{"compound": "tetradymite (Bi₂Te₂S)", "space_group": "R-3m", "system": "-1% uniaxial deformation along [11-20]", "method": "LDA", "volume per atom [Å³/atom]": 30.1, "measured": "unstrained Bi2Te2S (R-3m): volume = 32.29 Å³/atom (diffraction)"}
{"compound": "CsLiTeCl₆", "space_group": "P312", "system": "P = 6 GPa", "method": "r2SCAN", "change in cell volume [%]": -23.68}
{"compound": "B₃N₂P", "space_group": "P3m1", "method": "MACE-MPA-0 (machine-learned potential)", "remark": "without LO-TO splitting", "top zone-centre optical mode [cm^-1]": 1026}
{"compound": "KRbAuBr₃I", "space_group": "Pm", "method": "r2SCAN", "lowest zone-center optical phonon frequency (negative if imaginary) [cm^-1]": 39.02}
{"compound": "BeCu₂Cl₄", "space_group": "I-42m", "system": "P = 4 GPa", "method": "GFN1-xTB (tight binding)", "volume per atom [Å³/atom]": 19.1}
{"compound": "VNi₂Ag", "space_group": "P4/mmm", "method": "PBEsol", "ΔEf [eV/atom]": 0.00}
{"compound": "stannite-type Cu₂CdSiTe₄", "system": "(001) in-plane biaxial strain of +1.5%", "method": "GW (G0W0@PBEsol)", "calculated lowest direct band-gap energy E_dir [eV]": 0.783}
{"compound": "ordered CdS₀.₂₅Se₀.₅Te₀.₂₅", "space_group": "R3m", "method": "HISS+SOC", "volume per atom [Å³/atom]": 29.0}
{"compound": "Ba2H3Br", "space_group": "P-3m1", "system": "+1.5% shear strain between [11-20] and [1-100]", "method": "PBE0", "calculated lowest direct band-gap energy E_dir [eV]": 4.110}
{"compound": "LaTaNbIr₂", "space_group": "I-4m2", "method": "r2SCAN", "volume per atom [Å³/atom]": 21.3}
{"compound": "CsTaOBr₃Cl", "space_group": "P1", "method": "r2SCAN", "avg. NN distance (Br) [angstrom]": 2.553}
{"compound": "ordered Al₀.₅In₀.₅N", "space_group": "P-4m2", "method": "r2SCAN", "calculated energy gap [eV]": 1.54, "measured": "Al0.5In0.5N (alloy, wurtzite, P63mc): optical gap = 2.56 eV (film, sputtered on sapphire, degenerate n-type 10^20-10^21 cm-3, Burstein-Moss shifted)"}